{"compound": "BaAuGa3", "space_group": "I4mm", "method": "DFT (PBEsol)", "softest optical mode frequency at q = 0 (negative if unstable) [1/cm]": 67.23, "phonon-induced electrical resistivity parallel to the basal plane at room temperature [uOhm cm]": 18.67, "c-axis ρ_e-ph at room temperature [uOhm cm]": 30.59, "dimensionless electron–phonon coupling λ_el-ph": 0.511, "electron mean free path λ (300 K) [nm]": 7.130}
{"compound": "Cs4AgI3", "space_group": "#65", "system": "pressurized to 4 GPa", "method": "HISS+SOC", "calculated energy gap [eV]": 1.95}
{"compound": "GeSnS2Te2", "space_group": "#156", "method": "HSE06+D3(BJ)", "ΔH_f [eV atom⁻¹]": -0.26}
{"compound": "Ti4AuIn3", "space_group": "P4/mmm", "method": "r2SCAN meta-GGA", "phonon-induced electrical resistivity parallel to the basal plane at room temperature [uOhm cm]": 25.03, "c-axis ρ_e-ph at room temperature [uOhm cm]": 54.24, "electron mean free path λ (300 K) [nm]": 5.239}
{"compound": "ordered InSb0.75P0.25", "space_group": "#8", "system": "[001] axis strained uniaxially by +1%", "method": "HSE06 hybrid DFT", "calculated energy gap [eV]": 0.00}
{"compound": "Hf2ZrCN2", "space_group": "#139", "method": "DFT (PBEsol)", "average DOS within approximately ±0.2 eV of the Fermi level [states/eV per atom]": 0.238, "Voigt–Reuss–Hill shear modulus [GPa]": 184.9, "VRH-averaged elastic modulus E [GPa]": 450.6, "C11 [GPa]": 509.3, "C12 [GPa]": 189.0, "C13 [GPa]": 111.5}
{"compound": "Rb2AsPS4", "space_group": "#1", "method": "DFT (PBEsol)", "ΔH_f [eV atom⁻¹]": -0.66}
{"compound": "NaICl6", "space_group": "#148", "method": "r2SCAN meta-GGA", "K_0 [GPa]": 13}
{"compound": "Nb4CN3", "space_group": "#10", "method": "r2SCAN meta-GGA", "ΔH_f [eV atom⁻¹]": -1.15}
{"compound": "C40 NbSi2", "space_group": "P6422", "method": "MS-PBEl", "V/N [Å3/atom]": 14.5, "experiment": "volume 14.60 Å³/atom (diffraction)"}
{"compound": "Sr2SI2", "space_group": "#166", "method": "DFT-LDA", "calculated energy gap [eV]": 2.84}
{"compound": "EuOF", "space_group": "R-3m", "method": "r2SCAN meta-GGA", "total magnetic moment per atom [μ_B/atom]": 2.00}
{"compound": "Cu2GeSiAs4", "space_group": "#121", "method": "PET-MAD-S 1.6 (machine-learned potential)", "softest optical mode frequency at q = 0 (negative if unstable) [1/cm]": 92.37}
{"compound": "LuMo5", "space_group": "#123", "system": "[100] axis strained uniaxially by -0.5%", "method": "HSE12+SOC", "average DOS within approximately ±0.2 eV of the Fermi level [states/eV per atom]": 0.571, "ΔE vs. the undeformed cell [meV per atom]": 0.375, "uniaxial tensile stress (negative in compression) [GPa]": -1.549}
{"compound": "calcite-type scandium borate", "space_group": "#167", "method": "LAK", "calculated energy gap [eV]": 5.09}
{"compound": "Na2YBiSe4", "space_group": "#10", "method": "MACE-MPA-0 (machine-learned potential)", "remark": "without LO-TO splitting", "highest phonon wavenumber at q = 0 (without LO–TO splitting) [1/cm]": 201}
{"compound": "Si (silicon)", "space_group": "#11", "system": "pressurized to 2 GPa", "method": "r2SCAN0", "calculated minimum direct energy gap [eV]": 1.565, "experiment": "Si (diamond, Fd-3m) at ambient pressure: smallest direct gap 3.4 eV (approximate)"}
{"compound": "CdNiC2O6", "space_group": "#148", "method": "SevenNet-0 (machine-learned potential)", "remark": "without LO-TO splitting", "highest phonon wavenumber at q = 0 (without LO–TO splitting) [1/cm]": 1346}
{"compound": "CrSeTe", "space_group": "P3m1", "method": "r2SCAN+rVV10", "V/N [Å3/atom]": 23.3}
{"compound": "Ti3MoRu2", "space_group": "#123", "method": "r2SCAN meta-GGA", "ρ_0λ along c [10⁻¹⁶ Ω m²]": 13.76}
{"compound": "ZnCd3Se2Te2", "space_group": "#38", "method": "DFT (PBEsol)", "calculated energy gap [eV]": 0.44}
{"compound": "YRh3B2", "space_group": "#191", "method": "PET-MAD-S 1.6 (machine-learned potential)", "ΔH_f [eV atom⁻¹]": -0.80}
{"compound": "Pb3SeTe2", "space_group": "#164", "method": "DFT-LDA", "softest optical mode frequency at q = 0 (negative if unstable) [1/cm]": 28.16}
{"compound": "Cu3Au-type Ni3Sn", "system": "under biaxial strain of +1.5% in the (001) plane", "method": "r2SCAN meta-GGA", "V/N [Å3/atom]": 12.7, "experiment": "unstrained Ni3Sn (Pm-3m): volume 13.03 Å³/atom (diffraction)"}
{"compound": "SrHfO3 (strontium hafnate)", "space_group": "#63", "method": "PET-MAD-S 1.6+D3(BJ) (machine-learned potential)", "V/N [Å3/atom]": 13.6}
{"compound": "ZrWCoSi2", "space_group": "I-4m2", "system": "-3% biaxial strain in the (110) plane", "method": "HSE06 hybrid DFT", "calculated energy gap [eV]": 0.00}
{"compound": "eta-Ti3N2", "space_group": "#166", "system": "pressurized to 10 GPa", "method": "HSE06 hybrid DFT", "calculated energy gap [eV]": 0.00}
{"compound": "TiO2-II", "space_group": "Pbcn", "system": "+2.4% uniaxial strain along [010]", "method": "SevenNet-0 (machine-learned potential)", "V/N [Å3/atom]": 10.6, "experiment": "unstrained TiO2 (P42/mnm): volume 10.41 Å³/atom (diffraction)"}
{"compound": "SiC (silicon carbide)", "space_group": "#115", "method": "PET-OMAD-S (machine-learned potential)", "ΔH_f [eV atom⁻¹]": 0.53, "experiment": "SiC (3C, F-43m): formation enthalpy -62.7 kJ/mol (298 K)"}
{"compound": "SnB2TiSe6", "space_group": "#148", "method": "r2SCAN meta-GGA", "remark": "without LO-TO splitting", "highest phonon wavenumber at q = 0 (without LO–TO splitting) [1/cm]": 706}
{"compound": "Rb2H2Te", "space_group": "#15", "system": "under biaxial strain of -0.8% in the (100) plane", "method": "DD-RSH-CAM", "calculated minimum direct energy gap [eV]": 4.897}
{"compound": "HfTi2Ru", "space_group": "#123", "method": "PET-OMat-S (machine-learned potential)", "softest optical mode frequency at q = 0 (negative if unstable) [1/cm]": 118.1}